Calculated properties

| Formula | Space group | System | observed | Theory | Remark | Formation enthalpy [eV/atom] |
|---|---|---|---|---|---|---|
| AlGaAu2Sr | I-4m2, tetragonal | - | - | BLYP | doubtful: it includes the strain energy of another functional's geometry | -0.67 |
| AgAu6Fe2 | C2/m, monoclinic | - | - | GGA-PBEsol | - | 0.12 |
| FeMnCeGe2 | I-4m2, tetragonal | - | - | LDA | doubtful: it includes the strain energy of another functional's geometry | -0.44 |
| Al2FeTa6 | P-62m, hexagonal | - | - | revTPSS | doubtful: it includes the strain energy of another functional's geometry | -0.15 |
| Cr2Ti2C3 | C2/m, monoclinic | - | - | r²SCAN | - | -0.54 |
| Hf3ZrC2 | R-3m | - | - | PET-MAD-S 1.6 (machine-learned potential) | - | -0.73 |
| Ga4ScZr | P6/mmm, hexagonal | - | - | PET-OMat-S (machine-learned potential) | - | -0.49 |
| AlPt2Lu | Fm-3m, cubic | - | - | r²SCAN | - | -1.13 |
| Ga2In2B4AsP7 | P1, triclinic | P1 chemical order, 25% hetero-pairs | - | HSE06 | - | -0.15 |
| Ga4B2As5Sb | P3m1, trigonal | - | - | rSCAN | doubtful: it includes the strain energy of another functional's geometry | -0.07 |
| TiV2Ag2Se6 | P-31m, trigonal | - | - | MACE-MPA-0 (machine-learned potential) | - | -0.61 |
| PbSc3O | Pm-3m, cubic | - | - | GGA-PBEsol | - | -1.49 |
| LaBi3Mo4N12 | C2 | - | - | vdW-DF3-opt2 | - | -0.27 |
| Ni8CoFe3 | C2/m, monoclinic | - | - | r²SCAN | doubtful: it includes the strain energy of another functional's geometry | -0.12 |
| Al4As3Sb | I-42m | - | - | r²SCAN | - | -0.51 |
| Ru3CoMn2Ca3P6 | F222, orthorhombic | - | - | r²SCAN | doubtful: it includes the strain energy of another functional's geometry | -0.85 |
| MgTiPt6 | P4/mmm | - | - | rMS-RPBEl | doubtful: it includes the strain energy of another functional's geometry | -0.82 |
| LuGa3 | Pm-3m | - | formation enthalpy = -0.541 eV/atom (high-temperature direct synthesis calorimetry) | HSE06 | - | -0.50 |
| FeRh4Zn2Sn | P4/mmm | - | - | HSE06 | doubtful: it includes the strain energy of another functional's geometry | -0.67 |
| Cd2AuAg7Sb | Cm, monoclinic | - | - | MACE-MPA-0 (machine-learned potential) | - | -0.05 |
| Ag3RhLa4 | Pmm2, orthorhombic | - | - | r²SCAN | - | -0.40 |
| C14H18Au2Cl4N2 | C2/m | - | - | PBEsol+D3(BJ) | doubtful: it includes the strain energy of another functional's geometry | -0.14 |
| CdPb3Te4 | R-3m, rhombohedral | - | - | r2SCAN+rVV10 | - | -0.47 |
| SnSTe | I212121 | - | - | MACE-MPA-0 (machine-learned potential) | - | -0.20 |
| PbGe8Si3 | P3m1 | - | - | WC | doubtful: it includes the strain energy of another functional's geometry | 0.12 |
| SnMg4Te4Se | Cm, monoclinic | - | - | HSE06 | - | -0.88 |
| Hg2Cs4AsSb | Amm2, orthorhombic | - | - | GGA-PBEsol | - | -0.31 |
| Re3TaSe6Te2 | P-6m2, hexagonal | - | - | rev-vdW-DF2 | - | -0.12 |
| Cd2BeSeTe2 | Imm2, orthorhombic | - | - | HSE06 | - | -0.57 |
| lanthanum diantimonide | P4/nmm, tetragonal | - | LaSb2 (Cmce): formation enthalpy = -276 kJ/mol (300 K, direct-reaction isoperibol calorimetry) | r²SCAN | doubtful: it relaxed to a cell whose proportions differ from the given one's by over 8% | -0.90 |
| GaAuCd | Pnma, orthorhombic | - | - | r²SCAN | - | -0.18 |
| lanthanum scandium oxide | P3m1, trigonal | - | - | LDA | - | -3.68 |